First-principles data

When cubic Rb2SiH6 (Fm-3m, #225) is calculated with AM05 (remark: without LO-TO splitting), the highest zone-center phonon is 1740 cm-1. Experiment gives Rb2SiH6 (Fm-3m) a highest zone-centre phonon of 1742 cm⁻¹ (powder, Raman).
We ran MS-B86bl on cubic Sc3SiC (Pm-3m, #221) and found that its volume is 17.7 Å³/atom.
We ran PBEsol on cubic Na3BiS4 (I-43m, #217) (remark: doubtful) and found that its mean electronic relative permittivity is 6.965 and its long-wavelength refractive index (mean over directions) is 2.639.
When geikielite (MgTiO3) (R-3) is calculated with SOGGA, the static dielectric constant is 18.6. When it is measured, the static permittivity is 17.
When YGaH6 (R-3m) (+1% biaxial strain in the (0001) plane) is calculated with HISS (remark: without LO-TO splitting), the highest zone-center phonon is 1729 cm-1.
When PtSn2 (I4/mcm) is calculated with r2SCAN, the calculated band gap is 0.00 eV.
When Ga2PSb (R3m) (-2.4% biaxial strain in the (0001) plane) is calculated with r2SCAN+rVV10, the energy relative to the unstrained cell is 13.84 meV/atom and the mean in-plane stress, positive in tension is -3.991 GPa.
When trigonal HfMo2SiC4 (P3m1, #156) is calculated with PBEsol, the density of states within about 0.2 eV of the Fermi level is 0.225 states/eV per atom, the shear modulus (Hill average) is 51.37 GPa, the Young's modulus (Hill average) is 142.2 GPa, the elastic constant C11 is 298.4 GPa, the elastic constant C12 is 195.6 GPa and the elastic constant C13 is 150.6 GPa.
When trigonal SrMg2N2 (P-3m1, #164) (+1.5% uniaxial strain along [1-100], other dimensions held) is calculated with AM05, the energy relative to the unstrained cell is 1.771 meV/atom and the uniaxial stress, positive in tension is 2.797 GPa.
We ran r2SCAN on delafossite PdCoO2 (R-3m) (at 5 GPa) and found that its change in volume is -2.118 %.
When monoclinic LaScTa2O8 (C2, #5) (-1% biaxial strain in the (100) plane) is calculated with PBEsol, the static dielectric constant is 30.2.
We ran HISS+SOC on hexagonal WB4 (P6_3/mmc, #194) and found that its calculated band gap is 0.00 eV.
When tetragonal CaNiPb (P4/nmm, #129) is calculated with WC, the volume is 22.3 Å³/atom.
We ran HSE06 on orthorhombic Mg3Sc6HfTi2 (Cmmm, #65) and found that its density of states within about 0.4 eV of the Fermi level is 0.695 states/eV per atom, its highest zone-centre vibration of the computed cell is 255.4 cm⁻¹ and its energy of mixing from MgSc2Hf and MgSc2Ti in the P4/mmm structure is 7.475 meV/atom.
When triclinic ordered AuAlSe0.5S1.5 (P1, #1) is calculated with r2SCAN+rVV10 (remark: doubtful: it includes the strain energy of another functional's geometry), the formation energy is -0.80 eV/atom.
We ran rVV10 on trigonal HfZr2S3Se3 (P3m1, #156) (on the lattice of TiZr2S3Se3) (remark: without LO-TO splitting) and found that its highest zone-center phonon is 323 cm-1.